DFT results

Task: estimate the DFT-r2SCAN result for KRbH2 [P4/mmm].
Answer: Debye temperature (elastic) 255.2 K

Q: What does HSE06@PBE give for Cd4Al6O12S [I-43m] (-3% uniaxial strain along [111], other dimensions held)?
A: The computed lowest direct bandgap is 4.380 eV.

Q: What does DFT-PBEsol give for Li3N [P6/mmm] (+0.5% biaxial strain in the (0001) plane)?
A: The average volume per atom is 11.0 A^3/atom.
In experiments on unstrained Li3N (P6/mmm), the volume is 11.36 Å³/atom (diffraction).

Q: What does RPBE give for Li3LaBi2 [P-3m1] ((0001) plane strained biaxially by -2%)?
A: The strain energy per atom is 5.246 meV per atom and the mean in-plane stress σ_∥ (positive = tensile) is -1.707 GPa.

Q: What does r²SCAN+rVV10 give for Nb3ZrO8 [Pmm2] (remark: doubtful)?
A: The electronic DOS in a window of about ±0.4 eV centered on the Fermi energy is 0.744 states/eV per atom.

Task: estimate the DFT-PBEsol result for HfTiN2 [C2] (-1.2% biaxial strain in the (001) plane).
Answer: unit-cell parameter a 5.292 Å, b 9.166 Å, length of lattice vector c 5.391 Å, density 10.26 g/cc, average nearest-neighbor distance ⟨d_NN⟩ 2.141 Å and shortest Hf nearest-neighbour distance 2.167 Å

Q: What does GLLB-SC give for LiAsO3 [R-3c]?
A: The computed lowest direct bandgap is 4.987 eV.

Task: estimate the DFT-PBEsol result for InGa3P4 [P-43m] (at the lattice parameters of InGa3As4).
Answer: computed E_g 0.17 eV

Task: estimate the DFT (LDA) result for Na3PS4 [P-421c].
Answer: computed lowest direct bandgap 1.965 eV
When Na3PS4 (P-421c) is measured, the band gap is 4.05 eV (powder, UV-vis diffuse reflectance).

Task: estimate the PBE+D3(BJ) result for KYF2I2 [R3m].
Answer: average volume per atom 27.2 A^3/atom

Q: What does DFT-PBE give for Cs3TiF7 [P4/mbm] (+1.2% biaxial strain in the (001) plane)?
A: The average volume per atom is 22.0 A^3/atom.
When unstrained Cs3TiF7 (P4/mbm) is measured, the volume is 20.60 Å³/atom (diffraction).

Q: What does PET-OMat-S (machine-learned potential) give for In4Al2P3Sb3 [Cm] ((001) plane strained biaxially by -1.5%)?
A: The average volume per atom is 28.4 A^3/atom.

Q: What does WC give for K3ClI2 [P-3m1] ((11-20) plane strained biaxially by +2.4%)?
A: The computed E_g is 3.65 eV.

Q: What does DFT-PBEsol give for Sn2ScTaO6 [P4/mmm]?
A: The conduction-band effective mass is 0.24 m_e.

Q: What does DFT-r2SCAN give for CrNbO4 [Cmcm] (remark: not the ground state)?
A: The conduction-band effective mass is 0.84 m_e.

Task: estimate the DFT-r2SCAN result for Na3CuBr4 [P-43m].
Answer: isotropic shear modulus μ (Hill approximation) 3.09 GPa, VRH-averaged elastic modulus E 8.83 GPa, elastic stiffness constant C11 22.71 GPa, elastic stiffness constant C12 18.89 GPa and elastic stiffness constant C44 4.27 GPa

Q: What does rev-vdW-DF2 give for HfSSe [P3m1]?
A: The bulk elastic modulus is 36 GPa.

Q: What does DFT-PBE give for a sheet of PbSn3O4 (+2.4% uniaxial strain along a shortest lattice vector) (remark: doubtful)?
A: The E_vac − E_VBM is 4.63 eV.

Q: What does DFT-PBE give for Pb3C2Ge [Imm2] (remark: doubtful: it includes the strain energy of another functional's geometry)?
A: The formation energy from the elements is 1.10 eV per atom.

Task: estimate the DFT-PBE result for MnFePtPd [P4mm] (remark: not the ground state).
Answer: density 11.62 g/cc, average nearest-neighbor distance ⟨d_NN⟩ 2.661 Å, unit-cell parameter a 3.190 Å, length of lattice vector c 5.787 Å and ⟨d_NN⟩ (Pd site, 14-fold coordination) 2.862 Å

Q: What does LAK give for Mg3ZnO4 [Pm-3m]?
A: The conduction-band effective mass is 0.31 m_e.

Task: estimate the DFT-PBE result for BaSe [Fm-3m] (at the lattice parameters of BaS).
Answer: isotropic shear modulus μ (Hill approximation) 24.95 GPa, VRH-averaged elastic modulus E 65.19 GPa, elastic stiffness constant C11 130.3 GPa, elastic stiffness constant C12 18.98 GPa and elastic stiffness constant C44 13.59 GPa

Q: What does MACE-MPA-0 (machine-learned potential) give for Sn2ZrTiO6 [Pmm2] (+1% uniaxial strain along [001])?
A: The average volume per atom is 15.1 A^3/atom.

Q: What does rVV10 give for Ge2InGaTe5 [P3m1] (under 1 GPa)?
A: The unit-cell parameter a is 4.244 Å, the length of lattice vector c is 16.69 Å, the density is 6.173 g/cc, the average nearest-neighbor distance ⟨d_NN⟩ is 2.912 Å, the shortest In nearest-neighbour distance is 2.924 Å and the distance from In to its farthest first-shell neighbor is 3.151 Å.

Q: What does DFT-PBEsol give for bcc Cu?
A: The density is 9.260 g/cc, the average nearest-neighbor distance ⟨d_NN⟩ is 2.455 Å, the unit-cell parameter a is 2.835 Å and the ⟨d_NN⟩ (Cu site, 8-fold coordination) is 2.455 Å.
Measurements on Cu (cubic, Fm-3m) find a density of 8.93 g/cm³ (298 K).

Q: What does DFT-PBE give for Au3Cd [Pm-3m] (at 6 GPa)?
A: The average volume per atom is 17.8 A^3/atom.
Measurements on Au3Cd (P4/mmm) at ambient pressure find a volume of 17.46 Å³/atom (diffraction).

Task: estimate the SCAN result for GaBP2 [R3m].
Answer: orientationally averaged effective hole mass (harmonic average) 0.262 m_e

Q: What does PBE+U give for Ba3SnTi2O9 [Cmmm] (remark: doubtful)?
A: The conduction-band effective mass is 1.47 m_e.

Q: What does MACE-MPA-0+D3(BJ) (machine-learned potential) give for BeCd2HgS4 [Pmm2]?
A: The bulk elastic modulus is 61 GPa.

Task: estimate the DFT-PBEsol result for alpha′-Ag3In [Pm-3m] (+1.5% biaxial strain in the (110) plane).
Answer: average volume per atom 18.0 A^3/atom
Experiment gives unstrained Ag3In (Pm-3m) a volume of 17.79 Å³/atom (diffraction).

Q: What does DFT (LDA) give for Ba2OsGaO6 [Fm-3m] (remark: not the ground state; doubtful: it includes the strain energy of another functional's geometry)?
A: The formation energy from the elements is -2.33 eV per atom.

Task: estimate the revTPSS result for SnHg4SeTe4 [R3m].
Answer: electronic DOS in a window of about ±0.2 eV centered on the Fermi energy 0.366 states/eV per atom